In the lab, C52H32N6 (P-1) shows a = 8.654, b = 8.868, c = 14.316 Å (single crystal, 295 K, single-crystal X-ray diffraction, on the paper's own axes). rVV10 predicts that C₅₂H₃₂N₆ in P1̄ (at p = 1 GPa) (remark: doubtful) has a unit-cell parameter a of 8.001 Å, a cell parameter along the c axis of 14.40 Å and a volumetric change of -5.907 %.
Experiment gives Cu2SiS3 (Cc) a = 5.29, c = 10.156 Å (low-temperature form, 298 K, on the paper's own axes) and a density of 3.63 g/cm³ (low-temperature). HSE06 predicts that monoclinic Cu₂SiS₃ in Cc has a unit-cell parameter a of 6.349 Å, a b-axis lattice constant of 11.23 Å, a cell parameter along the c axis of 6.300 Å, a D_calc of 3.904 g/cm³, a mean nearest-neighbour (NN) spacing of 2.178 Å and a lattice angle β of the conventional cell of 107.8 °.
r2SCAN gives Cs₅CuO₂Te in P4/mmm a unit-cell parameter a of 5.983 Å, a cell parameter along the c axis of 9.571 Å, a D_calc of 4.303 g/cm³ and a mean nearest-neighbour (NN) spacing of 2.712 Å.
r²SCAN+rVV10 predicts that C₁₂H₁₄MnN₄O₁₄ in P1̄ (at p = 0.5 GPa) has a unit-cell parameter a of 7.145 Å, a b-axis lattice constant of 7.683 Å, a cell parameter along the c axis of 8.295 Å, a D_calc of 2.028 g/cm³, a mean nearest-neighbour (NN) spacing of 1.163 Å and a shortest Mn–neighbor distance in the first coordination shell of 2.020 Å.
r2SCAN gives TiMnV₄Mo₂ in Pmmn ((001) in-plane biaxial strain of -2.4%) a unit-cell parameter a of 2.945 Å, a b-axis lattice constant of 4.277 Å, a cell parameter along the c axis of 17.27 Å, a D_calc of 7.610 g/cm³, a mean nearest-neighbour (NN) spacing of 2.543 Å and a shortest Ti–neighbor distance in the first coordination shell of 2.597 Å.
r2SCAN gives ordered Hf₁.₅Zr₁.₅N in R32 (at p = 9 GPa) a unit-cell parameter a of 5.507 Å, a cell parameter along the c axis of 15.36 Å, a D_calc of 10.34 g/cm³, a mean nearest-neighbour (NN) spacing of 2.209 Å, a shortest Hf–neighbor distance in the first coordination shell of 2.190 Å and a largest Hf–ligand distance in the first coordination shell of 2.190 Å.
HSE06 gives Te2SeSO8 in Cm a unit-cell parameter a of 13.15 Å, a b-axis lattice constant of 6.638 Å, a cell parameter along the c axis of 4.517 Å, a D_calc of 4.383 g/cm³, a mean nearest-neighbour (NN) spacing of 1.703 Å and a lattice angle β of the conventional cell of 108.2 °.
r2SCAN predicts that In₃B₂As₅ in Imm2 ((100) in-plane biaxial strain of +1.5%) has a unit-cell parameter a of 3.837 Å, a b-axis lattice constant of 19.69 Å, a cell parameter along the c axis of 5.860 Å, a D_calc of 5.555 g/cm³, a mean nearest-neighbour (NN) spacing of 2.290 Å and a shortest As–neighbor distance in the first coordination shell of 2.110 Å.
r2SCAN predicts that Nb₄InGaC₂ in P6̄m2 ((0001) in-plane biaxial strain of -0.8%) has a unit-cell parameter a of 3.134 Å, a cell parameter along the c axis of 14.10 Å, a D_calc of 8.032 g/cm³, a mean nearest-neighbour (NN) spacing of 2.368 Å, a shortest Ga–neighbor distance in the first coordination shell of 2.827 Å and a largest Ga–ligand distance in the first coordination shell of 3.134 Å.
PBEsol predicts that Nd2MnIr4As3 in P-4m2 has a unit-cell parameter a of 4.136 Å, a cell parameter along the c axis of 10.21 Å, a D_calc of 12.72 g/cm³ and a mean nearest-neighbour (NN) spacing of 2.580 Å.
r2SCAN gives CrCo₂ in Cmcm ((001) in-plane biaxial strain of -1%) a unit-cell parameter a of 2.433 Å, a b-axis lattice constant of 12.65 Å, a cell parameter along the c axis of 3.954 Å, a D_calc of 9.266 g/cm³, a mean nearest-neighbour (NN) spacing of 2.424 Å and a shortest Cr–neighbor distance in the first coordination shell of 2.425 Å.
r2SCAN predicts that Ni4CuAgIn6 in P2/m (+1.6% uniaxial strain along [100]) has a unit-cell parameter a of 5.342 Å, a b-axis lattice constant of 8.841 Å, a cell parameter along the c axis of 5.327 Å, a D_calc of 8.299 g/cm³, a mean nearest-neighbour (NN) spacing of 2.650 Å and a shortest In–neighbor distance in the first coordination shell of 2.633 Å.
r²SCAN+rVV10 predicts that Sn₄S₂OSe₃Te₂ in Pm ((001) in-plane biaxial strain of +1.6%) has a unit-cell parameter a of 6.573 Å, a b-axis lattice constant of 3.839 Å, a cell parameter along the c axis of 12.34 Å, a D_calc of 5.584 g/cm³, a mean nearest-neighbour (NN) spacing of 2.583 Å and a shortest S–neighbor distance in the first coordination shell of 2.605 Å.
In experiments on C6H12N3OP (R3m), a = 9.28, c = 7.301 Å (diffraction). HSE06+D3 gives C₆H₁₂N₃OP in R3m a unit-cell parameter a of 9.262 Å, a cell parameter along the c axis of 7.296 Å, a D_calc of 1.591 g/cm³ and a mean nearest-neighbour (NN) spacing of 1.174 Å.
PBEsol predicts that MnPt2Al in Cmmm (remark: not the ground state) has a unit-cell parameter a of 5.620 Å, a b-axis lattice constant of 7.114 Å, a cell parameter along the c axis of 2.843 Å, a D_calc of 13.79 g/cm³, a mean nearest-neighbour (NN) spacing of 2.675 Å and a shortest Pt–neighbor distance in the first coordination shell of 2.675 Å.
PBEsol gives Ni3Pt4Cu in P4/mmm (at 2.5 GPa) a unit-cell parameter a of 2.688 Å, a cell parameter along the c axis of 14.20 Å, a D_calc of 16.51 g/cm³, a mean nearest-neighbour (NN) spacing of 2.593 Å, a shortest Ni–neighbor distance in the first coordination shell of 2.583 Å and a largest Ni–ligand distance in the first coordination shell of 2.688 Å.
r²SCAN+rVV10 gives TlH₂N in P2₁/m ((001) in-plane biaxial strain of +1%) (remark: doubtful: a label or description may not fit the structure that was computed) a unit-cell parameter a of 5.587 Å, a cell parameter along the c axis of 5.591 Å, a D_calc of 6.840 g/cm³ and a (001) out-of-plane strain of -0.364 %.
PBEsol gives NbRu2Fe in P4/mmm a unit-cell parameter a of 3.101 Å, a cell parameter along the c axis of 5.889 Å, a D_calc of 10.29 g/cm³ and a mean nearest-neighbour (NN) spacing of 2.624 Å.
When unstrained CuInSe2 (chalcopyrite, I-42d) is measured, the density is 5.77 g/cm³. r2SCAN predicts that CuInSe2 in R-3m (+1.5% biaxial strain in the (0001) plane) has a unit-cell parameter a of 3.928 Å, a cell parameter along the c axis of 18.50 Å, a D_calc of 6.779 g/cm³, a mean nearest-neighbour (NN) spacing of 2.709 Å, a shortest In–neighbor distance in the first coordination shell of 2.813 Å and a largest In–ligand distance in the first coordination shell of 2.813 Å.
r2SCAN gives Y₂Sc₂InN₅ in Imm2 a unit-cell parameter a of 3.320 Å, a b-axis lattice constant of 4.734 Å, a cell parameter along the c axis of 16.55 Å, a D_calc of 5.776 g/cm³ and a mean nearest-neighbour (NN) spacing of 2.308 Å.
r2SCAN gives Cd5S3SeTe in R3m (at 4 GPa) a unit-cell parameter a of 3.904 Å, a cell parameter along the c axis of 48.36 Å, a D_calc of 6.750 g/cm³, a mean nearest-neighbour (NN) spacing of 2.743 Å, a shortest Cd–neighbor distance in the first coordination shell of 2.701 Å and a largest Cd–ligand distance in the first coordination shell of 2.947 Å.
PBEsol predicts that Mn₅FeCo₄ in P4/mmm has a unit-cell parameter a of 2.803 Å, a cell parameter along the c axis of 14.01 Å, a D_calc of 8.544 g/cm³ and a mean nearest-neighbour (NN) spacing of 2.424 Å.
r2SCAN gives Ta₂W₃C₂N₃ in Amm2 ((010) in-plane biaxial strain of -4.5%) a unit-cell parameter a of 2.724 Å, a b-axis lattice constant of 3.015 Å, a cell parameter along the c axis of 24.20 Å, a D_calc of 16.36 g/cm³, a mean nearest-neighbour (NN) spacing of 2.130 Å and a shortest N–neighbor distance in the first coordination shell of 2.113 Å.
r2SCAN predicts that Ag₆ZnGa in P6̄m2 (at p = 9 GPa) has a unit-cell parameter a of 5.600 Å, a cell parameter along the c axis of 4.573 Å, a D_calc of 10.46 g/cm³, a mean nearest-neighbour (NN) spacing of 2.776 Å, a shortest Zn–neighbor distance in the first coordination shell of 2.789 Å and a largest Zn–ligand distance in the first coordination shell of 2.800 Å.